DFT results

| Crystal | Space group | System | Functional | Remark | Result |
|---|---|---|---|---|---|
| KCrV$_2$O$_7$ | P2/c, No. 13 | - | r2SCAN+U | - | volume per atom 12.0 Å³/atom |
| CaZrN$_2$ | R$\bar{3}$m, No. 166 | neutral vacant nitrogen site (Va$_{\mathrm{N}}$), N-rich conditions | r2SCAN meta-GGA | - | energy of formation 3.14 eV |
| kanonaite (MnAlSiO$_5$) | - | - | r2SCAN+U | - | volumetric mass density 3.43 g/cm³; decomposition energy ΔE$_d$ (compound minus competing phases) -10 meV atom⁻¹ |
| TlZnPO$_4$ | P2$_1$, No. 4 | - | a hybrid's calculation of manganese's light (HSE06 ΔSCF on r2SCAN+U's structure, scaled to measurement) | - | luminescence energy of divalent manganese 1.813 eV |
| Ca$_2$NiO$_3$Br | P4/nmm, No. 129 | - | r2SCAN+U+rVV10 | - | bulk elastic modulus 56 GPa |
| Sr3GeS4 | Pmn21 | - | HSE06 hybrid DFT | - | calculated energy band gap 2.77 eV |
| Mn$_2$Fe$_3$Al$_4$ | P$\bar{3}$m1, No. 164 | - | r2SCAN meta-GGA | - | volume per atom 13.1 Å³/atom |
| Mg$_8$Hg$_8$Si$_{16}$SbAs$_{31}$ | P1, No. 1 | - | r2SCANh | - | calculated band gap in the presence of spin-orbit coupling 1.49 eV; volumetric mass density 5.14 g/cm³; decomposition energy ΔE$_d$ (compound minus competing phases) 19 meV atom⁻¹ |
| BaCaV$_4$N$_8$ | P$\bar{3}$1m, No. 162 | - | r2SCAN meta-GGA | - | heat of formation -1.19 eV per atom |
| Co2Mn3O8 | Pmn21 | - | r2SCAN+U | - | O vacancy formation energy E$_{vac}$ at the surface 1.96 eV |
| Er2MgTe4 | Fd-3m | - | HSE06 hybrid DFT | 4f levels left out | calculated direct band gap 1.29 eV |
| BaCe$_2$O$_4$ | Pnma, No. 62 | (302) facet | r2SCAN meta-GGA | - | surface energy σ 0.85 J m-2 |